Simulation summary

crystal & symmetry & method & formation energy per atom [eV atom⁻¹] & measured \\
\hline
Nb2VGeB4 & P-6m2, No. 187 & DFT-r2SCAN & -0.68 & - \\
RhAsS & F-43m & DFT-r2SCAN & -0.23 & - \\
KCuRuF7 & C2/c & DFT-r2SCAN & -2.20 & - \\
Tm2Mg3S5 & R-3m, No. 166 & DFT-PBE & -1.57 & - \\
Pb2Ti4O9F2 & C2/m & DFT-r2SCAN & -2.97 & - \\
Ra2ThTiO6 & Fm-3m & DFT-r2SCAN & -3.42 & - \\
Cs2Hg3Te4 & Ibam, No. 72 & r2SCAN+rVV10 & -0.63 & - \\
zinc-blende LiBr & - & DFT-r2SCAN & -1.74 & LiBr (NaCl type, Fm-3m): formation enthalpy -83.9 kcal/mol (298 K) \\
MgTi3Ni2B4 & Pmmm, No. 47 & DFT-r2SCAN & -0.75 & - \\
NbI3Br2 & P-1, No. 2 & r2SCAN+D4 & -0.73 & - \\
LaMn2NF4 & I41/a, No. 88 & r2SCAN+U & -2.67 & - \\
SiO2 & I4/mcm, No. 140 & r2SCAN0 & -2.63 & SiO2 (P3121): formation enthalpy -910.9 kJ/mol (298 K, Kubaschewski thermochemical tables) \\
YNi2Zn7 & P6/mmm & DFT-r2SCAN & -0.27 & - \\
K2AgF6 & I4/mmm, No. 139 & DFT-r2SCAN & -2.00 & - \\
rhombohedral KAsF6 & - & PBE0 & -2.55 & - \\
K2PdTe2 & Immm, No. 71 & DFT-r2SCAN & -0.95 & - \\